First-principles data

compound  symmetry  experimental value  functional  result
Ba2P2S6  P21/c  band gap = 4.3 eV (powder, 295 K, UV-vis diffuse reflectance)  HSE06  calculated direct band gap 4.30 eV
brannerite-type ThTi2O6  -  formation enthalpy = -3097 kJ/mol (298 K, oxide melt drop solution calorimetry)  r²SCAN+D4  enthalpy of formation -3.66 eV atom⁻¹
KNaNb2O6  R3  -  r²SCAN+rVV10  orientation-averaged dn/dp 9.05 10⁻³ per GPa; largest longitudinal-mode acousto-optic figure of merit 25.47 10⁻¹⁵ s³/kg; maximum Brillouin figure of merit n⁷p²/(ρv) 1387.8 10⁻⁹ m² s/kg
TlNbTeO5  Cc  -  r²SCAN+rVV10  magnetization M 0.00 μB/atom
RbPt2B2  I4/mmm  -  r²SCAN  magnetization M 0.00 μB/atom
La3AsBr3  Pm-3m  -  phonons alone in r²SCAN, at 300 K  electron MFP at 300 K from r²SCAN 5.4 nm
Cd2ZnTeO6  R3  -  HSE06  atomic volume 12.3 Å^3/atom
Nb2Pd3S8  Pbam  -  HSE06  calculated direct band gap 1.37 eV